{"compound": "CsHgScTe₃", "space_group": "Cmcm", "method": "r2SCAN+rVV10", "formation energy [eV per atom]": -1.05}
{"compound": "AgCuZnGeTe₄", "space_group": "I4̄", "method": "HSE06", "formation energy [eV per atom]": -0.28}
{"compound": "Sc₆Ni₅Ru", "space_group": "Cmmm", "method": "r2SCAN", "formation energy [eV per atom]": -0.50}
{"compound": "Ti₅In₂Sb", "space_group": "I4/mcm", "method": "r2SCAN", "formation energy [eV per atom]": -0.26}
{"compound": "Nb₅W₄", "space_group": "P3̄m1", "method": "r2SCAN", "formation energy [eV per atom]": -0.05}
{"compound": "Fe₆AlGe", "space_group": "R3̄m", "method": "r2SCAN", "formation energy [eV per atom]": -0.08}
{"compound": "AgBi₆S₉", "space_group": "C2/m", "method": "r2SCAN+rVV10", "formation energy [eV per atom]": -0.38}
{"compound": "CaBi2Se4", "space_group": "R-3m", "method": "HSE06", "formation energy [eV per atom]": -0.89}
{"compound": "Ga2Te2S", "space_group": "Imm2", "method": "r2SCAN+rVV10", "formation energy [eV per atom]": -0.50}
{"compound": "CsSc3Te4", "space_group": "P-3m1", "method": "r2SCAN", "formation energy [eV per atom]": -1.40}
{"compound": "defect chalcopyrite ZnGa₂S₄", "method": "r2SCAN+rVV10", "formation energy [eV per atom]": -0.89}
{"compound": "La₇Ir₅", "space_group": "C2/m", "method": "r2SCAN", "formation energy [eV per atom]": -0.74}
{"compound": "Ba2ZnS3", "space_group": "Pnma", "method": "r2SCAN", "formation energy [eV per atom]": -1.96}
{"compound": "InAsS₃", "space_group": "Cmc2₁", "method": "rev-vdW-DF2", "formation energy [eV per atom]": -0.37}
{"compound": "Sr₂BiV₃O₁₁", "space_group": "P1̄", "method": "r2SCAN+U", "formation energy [eV per atom]": -2.63}
{"compound": "Ru₆₃Sn", "space_group": "Fmm2", "method": "r2SCAN", "formation energy [eV per atom]": 0.01}
{"compound": "HgZnGeS4", "space_group": "I-4", "method": "r2SCAN", "formation energy [eV per atom]": -0.49}
{"compound": "Ti₂Ag", "space_group": "I4/mmm", "expt.": "formation enthalpy -6.901 kJ/mol (powder, direct synthesis calorimetry)", "method": "r2SCAN", "formation energy [eV per atom]": -0.04}
{"compound": "HgIn4As4Se", "space_group": "R3m", "method": "r2SCAN", "formation energy [eV per atom]": -0.37}
{"compound": "La₂BiTe", "space_group": "I4₁/amd", "method": "PBEsol", "formation energy [eV per atom]": -1.35}
{"compound": "ZrTi2Ge", "space_group": "P42/n", "system": "no spin", "method": "r2SCAN", "formation energy [eV per atom]": -0.48}
{"compound": "ScSeS", "space_group": "P1̄", "method": "r2SCAN+rVV10", "formation energy [eV per atom]": -1.73}
{"compound": "K₂Pb₂O₃", "space_group": "I2₁3", "method": "r2SCAN+rVV10", "formation energy [eV per atom]": -1.45}
{"compound": "CaLa2S2F4", "space_group": "I4/mmm", "method": "r2SCAN", "formation energy [eV per atom]": -3.73}